| Compound | Symmetry | System | Method | Remark | Result | measured |
|---|---|---|---|---|---|---|
| R-niobium(V) oxide | #12 | under biaxial strain of +1% in the (001) plane | PBE | doubtful: the pseudopotential, basis or grid may have caused an error | volume 14.5 Å³ per atom | unstrained Nb2O5 (C2/m): volume 14.64 Å³/atom (diffraction) |
| AlCu | #123 | uniaxial strain ε = -1.5% along [110] | EAM (force field) | doubtful: it relaxed to a cell whose proportions differ from the given one's by over 8% | lowest optical phonon at the zone centre (negative if imaginary) 249.7 cm⁻¹ | - |
| 18R-zinc sulphide | - | - | Stillinger-Weber (force field) | - | volume 19.7 Å³ per atom | ZnS (P63mc): volume 19.81 Å³/atom (diffraction) |
| ZrTi3O8 | C222 | -3% uniaxial strain along [001] | GFN1-xTB (tight binding) | doubtful | electron effective mass 1.24 electron masses | - |
| LiAg3Cl4 | P-43m | - | PBE | - | density 3.791 g/cm³; mean distance to the nearest neighbour 2.486 Å; lattice constant a 5.915 Å; mean distance from the Li site to its 4 nearest neighbours 2.408 Å | - |
| vanadium nitride | #186 | - | PBE | - | density 5.037 g/cm³; mean distance to the nearest neighbour 1.866 Å; lattice constant a 3.007 Å; lattice constant c 5.470 Å; shortest distance from V to another atom 1.866 Å | VN (face-centred cubic, Fm-3m): density 6.1 g/cm³ |
| AgCu3Ni2Sn2 | #38 | under biaxial strain of -3% in the (010) plane | PBE | - | volume 14.7 Å³ per atom | - |
| Ti4Cr4CN7 | #38 | - | MACE-MPA-0 (machine-learned potential) | - | lowest optical phonon at the zone centre (negative if imaginary) 48.26 cm⁻¹ | - |
| B2 TiFe | - | - | LDA | doubtful | density of states within about 0.2 eV of the Fermi level 0.306 states/eV per atom | - |
| cesium strontium bromide | #62 | under biaxial strain of +3% in the (001) plane | PBE0@PBE | - | calculated smallest direct gap 6.264 eV | - |
| cubic aluminum arsenide | - | (110)-plane biaxial strain: +1.6%, cell clamped out of plane | PBE | doubtful | electron effective mass 0.09 electron masses | unstrained AlAs (F-43m): electron mass 0.71 m_e (density-of-states, X minimum) |
| ordered Mg0.4Cd0.2Zn0.4O | #160 | - | PBEsol | - | volume 12.6 Å³ per atom | - |
| diamond cubic silicon | - | - | PBE0 | - | calculated smallest direct gap 4.010 eV | smallest direct gap 3.4 eV (300 K) |
| CuCoTiO4 | Imma | -0.5% biaxial strain in the (001) plane | PBEsol | - | lattice constant a 5.771 Å; lattice constant b 5.886 Å; lattice constant c 8.093 Å; density 5.663 g/cm³; mean distance to the nearest neighbour 1.939 Å; shortest distance from Ti to its first shell of neighbours 1.970 Å | - |
| PbHgSeTe | #160 | - | vdW-DF | - | formation energy -0.31 eV per atom | - |
| W4Cu3 | #42 | - | PET-OMat-S (machine-learned potential) | - | lowest optical phonon at the zone centre (negative if imaginary) 22.85 cm⁻¹ | - |
| YSc2GaN4 | #99 | - | PBE | without LO-TO splitting | highest zone-center phonon 597 cm⁻¹ | - |
| FeCo3 | P-6m2 | - | MACE-MPA-0 (machine-learned potential) | - | volume 11.3 Å³ per atom | - |
| LiSc2Pt | #225 | - | PBEsol | - | volume 17.4 Å³ per atom | - |
| Fe4Co2PtNi | #12 | under biaxial strain of -2% in the (001) plane | PBE | - | density of states within about 0.2 eV of the Fermi level 0.870 states/eV per atom; spin polarisation near the Fermi level -55.01 %; largest spin moment on one atom 2.630 μB; energy relative to the unstrained cell 13.62 meV/atom; mean in-plane stress, positive in tension -9.196 GPa | - |
| TiSiC2 | #186 | - | PET-MAD-S 1.6 (machine-learned potential) | - | formation energy -0.26 eV per atom | - |
| Mo2GaC MAX phase | P63/mmc | -2.4% biaxial strain in the (0001) plane | PET-OMAD-S (machine-learned potential) | - | energy relative to the unstrained cell 6.779 meV/atom; mean in-plane stress, positive in tension -3.298 GPa | - |
| Mn2Au3Ni3 | #115 | - | PBEsol | - | magnetic moment 1.17 μB per atom | - |
| vanadium pentasulfide | #139 | - | PBEsol | - | density of states within about 0.2 eV of the Fermi level 0.648 states/eV per atom | - |